Computed values

Crystal, Space group, System, Theory, Remark, Result, measured
chalcopyrite CuAlS2, I-42d, -, PET-MAD-S 1.6 (machine-learned potential), -, mean atomic volume 18.4 Å³ per atom, volume = 18.38 Å³/atom (diffraction)
LaRbS2, No. 166, +0.8% uniaxial strain along [0001], DFT (PBEsol), -, calculated minimum direct energy gap 2.700 eV, -
TiHfS4, No. 164, +1.2% uniaxial strain along [0001], r2SCAN+rVV10, -, elastic strain energy 0.188 meV per atom; uniaxial stress σ (positive in tension) 0.428 GPa, -
CdMg4Te5, No. 160, -, HSE06 hybrid DFT, -, calculated minimum direct energy gap 2.383 eV, -
AlScO3, No. 127, -, r2SCAN meta-GGA, -, harmonic average of the effective mass of holes over crystal directions 0.696 m_e; total-energy difference E − E_R-3c 137.0 meV per atom, -
NbW2S6, -, "sheet, +2.4% uniaxial strain along a shortest lattice vector", MS2, -, workfunction 5.90 eV, -
ThOs2, Fd-3m, -, r2SCAN meta-GGA, -, density of states within about 0.2 eV of the Fermi energy 0.810 states/eV per atom; shear modulus (VRH average) 27.60 GPa; VRH Young's modulus 79.52 GPa; C11 260.7 GPa; C12 204.1 GPa; C44 27.15 GPa, -
SnSrCO, No. 156, -, DFT (PBEsol), -, softest optical mode frequency at q = 0 (negative if unstable) 83.33 cm-1, -
AlTiC2, No. 123, -, DFT (PBE), -, C13 128.9 GPa; C33 356.0 GPa; C44 87.06 GPa; Hill-averaged Poisson ratio 0.281; longitudinal wave velocity of the polycrystalline aggregate 9.400 km/s; polycrystalline shear wave velocity 5.185 km/s, -
WMoAgAl5, P4/mmm, -, r2SCAN meta-GGA, -, mean atomic volume 15.3 Å³ per atom, -
Cu2ScPS2, No. 139, -, DFT (PBEsol), -, density of states within about 0.2 eV of the Fermi energy 0.734 states/eV per atom, -
IrLaSi3, No. 107, -1.5% biaxial strain in the (110) plane, MACE-MPA-0 (machine-learned potential), without LO-TO splitting, highest phonon wavenumber at q = 0 (without LO–TO splitting) 379 cm-1, -
PbCsF2I, No. 47, -, HSE06@PBE, -, calculated minimum direct energy gap 3.907 eV, -
Rb2Sb2Ni2O7, No. 164, -, PBE+U, -, maximum local spin moment 2.050 μ_B, -
L11 PtCo, No. 166, -, PET-OMat-S (machine-learned potential), -, energy relative to the CsCl-type phase -107.5 meV per atom, -
β-V2Mn2O7, No. 12, -, DFT (PBE), -, mean atomic volume 12.6 Å³ per atom, volume = 12.85 Å³/atom (diffraction)
GeSe, -, "two-dimensional (2D) nanosheet, -1.5% biaxial strain in its plane", AM05, -, elastic strain energy 3.366 meV per atom; mean normal membrane stress (tension positive) -0.944 N/m, -
CoCu2F4, No. 91, -, PBE+U, -, maximum local spin moment 2.790 μ_B, -
Al3PAs2, No. 156, "+1.5% biaxial strain in the (0001) plane, other dimensions held", GFN1-xTB (tight binding), -, "elastic strain energy 4.765 meV per atom; average in-plane normal stress (+ tensile, − compressive) 2.273 GPa", -
Ca2RbAsSe, No. 119, -, PET-OMAD-S+D3(BJ) (machine-learned potential), -, mean atomic volume 38.2 Å³ per atom, -
In5NP4, No. 160, -, MACE-MPA-0 (machine-learned potential), -, softest optical mode frequency at q = 0 (negative if unstable) 38.24 cm-1, -
V2Co, No. 225, -, MACE-MPA-0 (machine-learned potential), without LO-TO splitting, highest phonon wavenumber at q = 0 (without LO–TO splitting) 162 cm-1, -
NaOH, No. 57, -, DFT (PBEsol), -, mean atomic volume 9.5 Å³ per atom, NaOH (P21/m): volume = 10.98 Å³/atom (diffraction)
zinc-blende SiGe, -, -, rSCAN, -, calculated minimum direct energy gap 2.063 eV, -
NbTaP2, No. 44, -, r2SCAN meta-GGA, -, relative energy taking the Pmm2 atomic ordering with 25% unlike-species pairs as zero -0.967 meV per atom, -
Hg4Se3Te, No. 156, on the lattice of Cd4Se3Te, r2SCAN meta-GGA, -, C44 10.14 GPa; Hill-averaged Poisson ratio 0.393; longitudinal wave velocity of the polycrystalline aggregate 2.910 km/s; polycrystalline shear wave velocity 1.223 km/s; θD^el 131.9 K, -
NiCu, P-6m2, -, r2SCAN meta-GGA, doubtful, density of states within about 0.2 eV of the Fermi energy 0.770 states/eV per atom, -
PtHfS4, No. 156, on the lattice of HfSnS4, PET-OMat-S+D3(BJ) (machine-learned potential), -, K0 25 GPa, -
FeRbBO3, No. 19, -, PBE+U, -, mean atomic volume 15.3 Å³ per atom, -
MoRe3S4Se4, No. 6, -, r2SCAN+rVV10, -, density of states within about 0.4 eV of the Fermi energy 0.353 states/eV per atom, -
Au3In2, P-3m1, -0.5% uniaxial strain along [11-20], DFT (PBE), -, mean atomic volume 22.0 Å³ per atom, -
InLu3N4, No. 12, C2/m order with 46% unlike pairs, DFT (PBEsol), -, mean atomic volume 13.0 Å³ per atom, -